Simulation summary

r²SCAN run on rhombohedral In₄C₃ (R-3m), uniaxial strain ∥ [11-20]: +1.5% finished: c-axis lattice parameter = 29.25 Å, volumetric mass density = 6.870 g/cc, average nearest-neighbor distance ⟨dNN⟩ = 2.236 Å, minimum first-shell coordination distance d_min of C = 2.197 Å, longest C–X distance (X = first-shell neighbor) = 2.474 Å, mean transverse normal strain = -0.439 %
r²SCAN run on tetragonal CaCuAsF (P4/nmm), uniaxial strain ∥ [100]: -0.5% finished: c-axis lattice parameter = 9.103 Å, volumetric mass density = 5.028 g/cc, average nearest-neighbor distance ⟨dNN⟩ = 2.380 Å, minimum first-shell coordination distance d_min of Ca = 2.313 Å, longest Ca–X distance (X = first-shell neighbor) = 2.320 Å, mean transverse normal strain = 0.185 %
HSE06+D3 run on tetragonal LiO₂Br (P4₂/ncm), biaxially strained by +2.4% in the (001) plane (remark: doubtful: two programs disagree under rev-vdW-DF2) finished: c-axis lattice parameter = 9.463 Å
r²SCAN run on In4BAs3Sb2 (R3m), +0.5% biaxial strain in the (11-20) plane finished: c-axis lattice parameter = 53.18 Å, volumetric mass density = 5.575 g/cc, average nearest-neighbor distance ⟨dNN⟩ = 2.553 Å, minimum first-shell coordination distance d_min of Sb = 2.289 Å, longest Sb–X distance (X = first-shell neighbor) = 2.855 Å, strain component in the direction normal to (11-20) = -0.437 %
r²SCAN run on BaRhIrSn2 (I-4m2), +1.2% biaxial strain in the (100) plane finished: c-axis lattice parameter = 12.17 Å, volumetric mass density = 9.058 g/cc, average nearest-neighbor distance ⟨dNN⟩ = 2.808 Å, minimum first-shell coordination distance d_min of Ir = 2.610 Å, longest Ir–X distance (X = first-shell neighbor) = 2.626 Å, strain component in the direction normal to (100) = -0.911 %
r²SCAN run on tetragonal ZnRhSi₂ (P4/nmm), uniaxial strain ∥ [010]: +4.5% finished: c-axis lattice parameter = 9.116 Å, volumetric mass density = 6.348 g/cc, average nearest-neighbor distance ⟨dNN⟩ = 2.441 Å, minimum first-shell coordination distance d_min of Rh = 2.385 Å, longest Rh–X distance (X = first-shell neighbor) = 2.721 Å, mean transverse normal strain = -1.620 %
r²SCAN run on orthorhombic VCr₂GaB₄ (Pmmm) (remark: doubtful: two programs disagree under PBEsol) finished: c-axis lattice parameter = 8.039 Å, mean Ga-site bond distance (CN = 2) = 2.230 Å
HSE run on AuRhO2 (R-3m) (remark: doubtful: two programs disagree under PBEsol) finished: c-axis lattice parameter = 18.24 Å, average nearest-neighbor distance ⟨dNN⟩ = 2.044 Å, minimum first-shell coordination distance d_min of Au = 2.057 Å, longest Au–X distance (X = first-shell neighbor) = 2.057 Å
HSE run on ScAgSe2 (P-3m1), +2.25% biaxial strain in the (10-10) plane finished: c-axis lattice parameter = 6.827 Å, volumetric mass density = 5.734 g/cc, average nearest-neighbor distance ⟨dNN⟩ = 2.734 Å, minimum first-shell coordination distance d_min of Ag = 2.783 Å, longest Ag–X distance (X = first-shell neighbor) = 3.006 Å, strain component in the direction normal to (10-10) = -1.787 % [lab value: unstrained ScAgSe2 (orthorhombic, AgErSe2 type, P212121): density = 5.33 g/cm³ (X-ray density)]
HSE run on trigonal Mg₄Zn₄S₇Se (P3m1), biaxially strained by -3% in the (10-10) plane finished: c-axis lattice parameter = 25.06 Å, volumetric mass density = 3.272 g/cc, average nearest-neighbor distance ⟨dNN⟩ = 2.359 Å, minimum first-shell coordination distance d_min of Se = 2.473 Å, longest Se–X distance (X = first-shell neighbor) = 2.525 Å, strain component in the direction normal to (10-10) = 2.829 %
r2SCAN+rVV10 run on trigonal manganese(II) perrhenate (MnRe₂O₈) (P-3m1), biaxially strained by +1.5% in the (0001) plane (remark: not the ground state; doubtful) finished: c-axis lattice parameter = 5.622 Å, volumetric mass density = 5.421 g/cc, strain component in the direction normal to (0001) = -4.946 % [lab value: unstrained MnRe2O8 (phase not stated): density = 5.12 g/cm³; unstrained MnRe2O8 (trigonal, P-3m1): a = 5.869, c = 6.076 Å]
r²SCAN run on tetragonal MgScAl₆ (P4/mmm) (remark: doubtful: the k-mesh, or the interpolation on it, may be too coarse) finished: c-axis lattice parameter = 4.094 Å, minimum first-shell coordination distance d_min of Mg = 2.889 Å, longest Mg–X distance (X = first-shell neighbor) = 2.897 Å
HSE run on tetragonal Ca₂HfTiO₆ (I4/m), uniaxial strain ∥ [100]: +2.4% finished: c-axis lattice parameter = 7.919 Å, volumetric mass density = 5.514 g/cc, average nearest-neighbor distance ⟨dNN⟩ = 2.059 Å, minimum first-shell coordination distance d_min of Ti = 1.927 Å, longest Ti–X distance (X = first-shell neighbor) = 1.976 Å, mean transverse normal strain = -0.578 %
r²SCAN run on tetragonal Sr₃Ga₂Cu₂O₅Se₂ (I4/mmm), uniaxial strain ∥ [100]: -0.5% finished: c-axis lattice parameter = 27.42 Å, volumetric mass density = 6.068 g/cc, average nearest-neighbor distance ⟨dNN⟩ = 2.236 Å, minimum first-shell coordination distance d_min of Se = 2.490 Å, longest Se–X distance (X = first-shell neighbor) = 2.493 Å, mean transverse normal strain = 0.199 %
HSE06+D3 run on hexagonal LuHI₂ (P6₃/mmc), uniaxial strain ∥ [11-20]: +1.6% (remark: doubtful: the cell may not be fully relaxed) finished: c-axis lattice parameter = 15.78 Å, volumetric mass density = 6.736 g/cc, mean transverse normal strain = -0.118 %
HSE run on tetragonal Pb₃Cd₂S₅ (I4/mmm), biaxially strained by -1.5% in the (100) plane finished: c-axis lattice parameter = 27.90 Å, volumetric mass density = 7.004 g/cc, average nearest-neighbor distance ⟨dNN⟩ = 2.686 Å, minimum first-shell coordination distance d_min of Cd = 2.542 Å, longest Cd–X distance (X = first-shell neighbor) = 2.927 Å, strain component in the direction normal to (100) = 1.313 %
GGA-PBEsol run on RbErS2 (R-3m), -1% uniaxial strain along [1-100] finished: c-axis lattice parameter = 22.54 Å, volumetric mass density = 5.029 g/cc, average nearest-neighbor distance ⟨dNN⟩ = 2.857 Å, minimum first-shell coordination distance d_min of Rb = 3.276 Å, longest Rb–X distance (X = first-shell neighbor) = 3.283 Å, mean transverse normal strain = 0.362 % [lab value: unstrained RbErS2 (R-3m): a = 4.026, c = 22.802 Å (293 K, diffraction)]
r²SCAN run on tetragonal Li₈Cu (I4/mmm), biaxially strained by -2% in the (100) plane (remark: doubtful) finished: c-axis lattice parameter = 4.049 Å, longest Cu–X distance (X = first-shell neighbor) = 2.879 Å
r²SCAN run on alpha-Ta2C (P-3m1), -4.5% biaxial strain in the (10-10) plane finished: c-axis lattice parameter = 4.723 Å, volumetric mass density = 15.85 g/cc, average nearest-neighbor distance ⟨dNN⟩ = 2.135 Å, minimum first-shell coordination distance d_min of C = 2.135 Å, longest C–X distance (X = first-shell neighbor) = 2.215 Å, strain component in the direction normal to (10-10) = 3.459 % [lab value: unstrained Ta2C (Mo2C type, P-3m1): density = 15.05 g/cm³ (x-ray); unstrained Ta2C (hexagonal, P-3m1): a = 3.1, c = 4.93 Å]
r2SCAN+D3(BJ) run on rhombohedral tungsten dioxide (WO₂) (R3m) (remark: doubtful: two programs disagree under rev-vdW-DF2) finished: c-axis lattice parameter = 14.93 Å
r²SCAN run on hexagonal rhenium diboride (ReB₂) (P6₃/mmc) (remark: doubtful) finished: c-axis lattice parameter = 13.95 Å
r²SCAN run on tetragonal Ti₂Ag₅ (I4/mmm), uniaxial strain ∥ [100]: +1.5% finished: c-axis lattice parameter = 28.26 Å, volumetric mass density = 8.726 g/cc, average nearest-neighbor distance ⟨dNN⟩ = 2.869 Å, minimum first-shell coordination distance d_min of Ag = 2.895 Å, longest Ag–X distance (X = first-shell neighbor) = 2.942 Å, mean transverse normal strain = -0.575 %
HSE run on Hg3Be5S7Se (P3m1), +1.6% biaxial strain in the (10-10) plane finished: c-axis lattice parameter = 25.62 Å, volumetric mass density = 5.220 g/cc, average nearest-neighbor distance ⟨dNN⟩ = 2.218 Å, minimum first-shell coordination distance d_min of Hg = 2.478 Å, longest Hg–X distance (X = first-shell neighbor) = 2.539 Å, strain component in the direction normal to (10-10) = -1.256 %
GGA-PBEsol run on Sc5Co4Ga (P4/mmm), +1.6% uniaxial strain along [100] finished: c-axis lattice parameter = 15.73 Å, volumetric mass density = 5.732 g/cc, average nearest-neighbor distance ⟨dNN⟩ = 2.685 Å, minimum first-shell coordination distance d_min of Sc = 2.648 Å, longest Sc–X distance (X = first-shell neighbor) = 3.158 Å, mean transverse normal strain = -0.529 %
r²SCAN run on beta-MoNi₄, biaxially strained by -2% in the (110) plane finished: c-axis lattice parameter = 3.452 Å, volumetric mass density = 9.867 g/cc, average nearest-neighbor distance ⟨dNN⟩ = 2.457 Å, minimum first-shell coordination distance d_min of Mo = 2.474 Å, longest Mo–X distance (X = first-shell neighbor) = 2.570 Å, strain component in the direction normal to (110) = 2.171 % [lab value: unstrained MoNi4 (β, tetragonal, I4/m): a = 5.683, c = 3.592 Å]
GGA-PBEsol run on tetragonal VSn₄ (I-42m), uniaxial strain ∥ [100]: -1% finished: c-axis lattice parameter = 6.483 Å, volumetric mass density = 7.413 g/cc, average nearest-neighbor distance ⟨dNN⟩ = 2.717 Å, minimum first-shell coordination distance d_min of V = 2.717 Å, longest V–X distance (X = first-shell neighbor) = 2.745 Å, mean transverse normal strain = 0.341 %
r²SCAN run on ScCuPb (P-62m), -0.8% biaxial strain in the (10-10) plane finished: c-axis lattice parameter = 4.343 Å, volumetric mass density = 8.837 g/cc, average nearest-neighbor distance ⟨dNN⟩ = 2.783 Å, minimum first-shell coordination distance d_min of Pb = 2.692 Å, longest Pb–X distance (X = first-shell neighbor) = 2.968 Å, strain component in the direction normal to (10-10) = 0.739 %
GGA-PBEsol run on rhombohedral HfW₃C₂N₂ (R-3m) (remark: doubtful) finished: c-axis lattice parameter = 30.10 Å
r²SCAN run on tetragonal Mn₆ZnSnN₂ (P4/mmm), uniaxial strain ∥ [100]: +1% finished: c-axis lattice parameter = 8.058 Å, volumetric mass density = 6.847 g/cc, average nearest-neighbor distance ⟨dNN⟩ = 2.170 Å, minimum first-shell coordination distance d_min of N = 1.983 Å, longest N–X distance (X = first-shell neighbor) = 2.046 Å, mean transverse normal strain = -0.257 %
r²SCAN run on Sr2PtAuGa12 (I4/mmm), +2% biaxial strain in the (100) plane finished: c-axis lattice parameter = 16.44 Å, volumetric mass density = 7.229 g/cc, average nearest-neighbor distance ⟨dNN⟩ = 2.663 Å, minimum first-shell coordination distance d_min of Au = 2.676 Å, longest Au–X distance (X = first-shell neighbor) = 2.676 Å, strain component in the direction normal to (100) = -1.849 %
r²SCAN run on Pd7Ni3 (C2/m) (remark: doubtful) finished: c-axis lattice parameter = 5.359 Å
r²SCAN run on tetragonal Ga₂SnTe (I-42d), uniaxial strain ∥ [100]: +3% finished: c-axis lattice parameter = 12.40 Å, volumetric mass density = 5.289 g/cc, average nearest-neighbor distance ⟨dNN⟩ = 2.666 Å, minimum first-shell coordination distance d_min of Te = 2.763 Å, longest Te–X distance (X = first-shell neighbor) = 2.776 Å, mean transverse normal strain = -0.907 %